First-principles data

compound	symmetry	system	functional	remark	result	experiment
ZnMgS₂	R3m	-1.5% biaxial strain in the (0001) plane	TM	-	average volume per atom 20.4 Å³/atom	-
AlZn₂YMg	I4̄m2	on the lattice of MgYZn2In	r²SCAN	-	nearest-neighbor distance averaged over all atoms 2.700 Å; average distance from the Al site to its 8 nearest neighbors 2.854 Å	-
Zr2Hf3Ir	R-3m	-	vdW-DF-cx	-	formation energy per atom -0.35 eV per atom	-
Y2NiMg	P4/mmm	-	MACE-MPA-0 (machine-learned potential)	-	Hill-averaged shear modulus G_H 25.21 GPa; isotropic Young's modulus in the Voigt–Reuss–Hill (VRH) scheme 64.90 GPa; elastic modulus C11 90.05 GPa; elastic modulus C12 34.67 GPa; elastic modulus C13 39.03 GPa; elastic modulus C33 59.36 GPa	-
Au₂Cs₆I₃Br	C2	-	PET-OMat-S (machine-learned potential)	-	average volume per atom 56.0 Å³/atom	-
InSr₃PO₃	P6₃/mmc	-	SevenNet-0 (machine-learned potential)	-	lowest zone-center optical phonon frequency (negative if imaginary) -203.6 1/cm	-
Ru₃W	I4/mmm	-	optB86b-vdW	-	average volume per atom 14.2 Å³/atom	-
OsNaKO₄	I4̄	-	optPBE-vdW	-	average electron effective mass 2.84 mₑ	-
Bi2Te3-type In₂Te₃	-	-2.4% uniaxial strain along [0001]	HSEsol	-	calculated E_g 0.00 eV	unstrained In2Te3 (α, F-43m): band gap = 1.1 eV (298 K)
B-V₂O₅	-	+3% biaxial strain in the (010) plane	r2SCAN+D3(BJ)-ATM	-	average volume per atom 10.5 Å³/atom	unstrained V2O5 (Pmmn): volume = 12.80 Å³/atom (292 K, diffraction)
SnCuRh₂	P4/mmm	-	PET-OMat-S (machine-learned potential)	-	average volume per atom 15.1 Å³/atom	SnCuRh2 (Fm-3m): volume = 14.51 Å³/atom (diffraction)
orthorhombic SiS₂	-	-2.25% uniaxial strain along [010], other dimensions held	optB88-vdW	-	calculated E_g (direct) 2.687 eV	-
SiGe₂	C222₁	-	GFN1-xTB (tight binding)	-	mixing energy relative to Ge and Si in the P43212 structure -43.76 meV/atom	-
Zn₅PbS₄Te₂	Cm	-	HSE06	-	average volume per atom 24.9 Å³/atom	-
AuRb₂I	Fm3̄m	-	HSE06	-	average volume per atom 41.1 Å³/atom	-
HfSiGe₂O₈	Cmmm	on the lattice of HfTiGe2O8	r²SCAN	-	nearest-neighbor distance averaged over all atoms 1.884 Å; average distance from the Si site to its 6 nearest neighbors 1.856 Å	-
MgLaSn	P4/nmm	-	HSE06	doubtful: it includes the strain energy of another functional's geometry	formation energy per atom -0.69 eV per atom	-
PtRh	P4/nmm	-	r²SCAN	-	product of resistivity and electron mean free path in the ab plane 4.125 10⁻¹⁶ Ω m²; c-axis resistivity scaling figure of merit (ρ_0λ) 5.933 10⁻¹⁶ Ω m²	-
Mo₂ZrB₂	I4/mmm	on the lattice of ZrV2B2	PBEsol	-	nearest-neighbor distance averaged over all atoms 2.128 Å; average distance from the Mo site to its 8 nearest neighbors 2.373 Å	-
ZrAuLi2	Pmm2	-	PBEsol	-	average DOS within approximately ±0.2 eV of the Fermi level 0.605 states/eV per atom; average v_F 3.705 10⁵ m/s; Hill-averaged shear modulus G_H 19.90 GPa; isotropic Young's modulus in the Voigt–Reuss–Hill (VRH) scheme 51.45 GPa; direction-averaged ω_p 3.945 eV; bulk resistivity × MFP, directional mean 14.18 10⁻¹⁶ Ω m²	-
PdMoTiZr	F4̄3m	-	PET-MAD-S 1.6 (machine-learned potential)	-	bulk modulus B_0 146 GPa	-
KRbFrH₃	C2/m	-	r²SCAN	-	average volume per atom 27.9 Å³/atom	-
SnInTlMgS₄	I222	-	r2SCAN+rVV10	-	average electron effective mass 0.32 mₑ	-
BeNaAs	P6̄m2	-	MACE-MPA-0 (machine-learned potential)	-	lowest zone-center optical phonon frequency (negative if imaginary) 130.3 1/cm	-
Cr3Si-type SnMo₃	-	-	HSE12s	-	average DOS within approximately ±0.2 eV of the Fermi level 0.440 states/eV per atom	-
Zn3In3As2PTe3	Cm	-	PBEsol	-	formation energy per atom -0.29 eV per atom	-
Ga4As3Sb	P3m1	-	PBEsol	without LO-TO splitting	top zone-centre optical mode 259 1/cm	-
CdBa₃N₂O	P4/mmm	-	SevenNet-0 (machine-learned potential)	-	lowest zone-center optical phonon frequency (negative if imaginary) -52.90 1/cm	-
Pb₃O₄	Pbam	-	r²SCAN	-	average volume per atom 17.0 Å³/atom	Pb3O4 (P42/mbc): volume = 18.20 Å³/atom (293 K, diffraction)
PtSnS₂Se₂	P3m1	-	HSE06+D3(BJ)	-	calculated E_g 1.00 eV	-
TaZr₃N	Pm3̄m	-	PBEsol	-	formation energy per atom -0.74 eV per atom	-
WMnIrRh	I-4m2	-	PBEsol	not the ground state	longitudinal sound velocity v_l (polycrystalline) 5.555 km/s; transverse acoustic velocity v_T in polycrystalline form 3.207 km/s; Debye temperature derived from elastic moduli 444.6 K	-